Computed values

tetragonal TaPd7 (#139) by SevenNet-0 (machine-learned potential) => atomic volume 15.6 Å³ per atom
cubic Nb4GaO8 (#216) by MACE-MPA-0 (machine-learned potential) => atomic volume 12.4 Å³ per atom
orthorhombic V5Si (#65), at p = 5 GPa by MACE-MPA-0 (machine-learned potential) => atomic volume 12.6 Å³ per atom
monoclinic C2H6Cd (#14) by HSE06+D3(BJ) => atomic volume 10.4 Å³ per atom [observed: volume 11.16 Å³/atom (150 K, diffraction)]
triclinic C8H10FNO (#2) by HSE06+D3 => atomic volume 8.7 Å³ per atom
monoclinic Cu4NiSi2S7 (#5), at p = 3 GPa by GGA-PBEsol => atomic volume 16.5 Å³ per atom [observed: Cu4NiSi2S7 (C2) at ambient pressure: volume 17.69 Å³/atom (diffraction)]
trigonal Mg3Be3Se5Te (#156) by PET-OMat-S+D3(BJ) (machine-learned potential) => atomic volume 22.0 Å³ per atom
tetragonal Zr4NiIn (#124), at p = 6 GPa by r²SCAN => atomic volume 19.9 Å³ per atom
trigonal BaYCu2Pb2 (#164) by vdW-DF-cx => atomic volume 25.7 Å³ per atom
TaCoRuAl5 (Pmm2) by r2SCAN+rVV10 => atomic volume 14.1 Å³ per atom
tetragonal MnAlSn (#129), spin-parallel state by r²SCAN (remark: doubtful) => atomic volume 18.4 Å³ per atom
Al5C3N (P63mc) by BEEF-vdW => atomic volume 11.5 Å³ per atom [observed: volume 11.22 Å³/atom (diffraction)]
cubic Rh7Co (#225) by HISS (remark: not the ground state) => atomic volume 13.4 Å³ per atom
orthorhombic Ti3WAlCo (#38) by GGA-PBEsol => atomic volume 14.7 Å³ per atom
cubic Pd7Ge (#225), ε_biax = +1.2% in the (001) plane by optPBE-vdW => atomic volume 15.5 Å³ per atom
orthorhombic Mn2Fe5Co (#44) by MACE-MPA-0 (machine-learned potential) => atomic volume 10.9 Å³ per atom